Computed values

La2O3 in R-3c by DFT-LDA => volume per atom 16.7 Å^3/atom [expt.: La2O3 (Ia-3): volume 18.62 Å³/atom (diffraction)]
Ga2 N1 P1 in P4/mmm by DFT (PBEsol) => volume per atom 13.3 Å^3/atom
cadmium diarsenide in I4122 by DFT (PBEsol) => volume per atom 24.7 Å^3/atom
B4P2AsSb in Amm2 by GFN1-xTB (tight binding) => volume per atom 13.4 Å^3/atom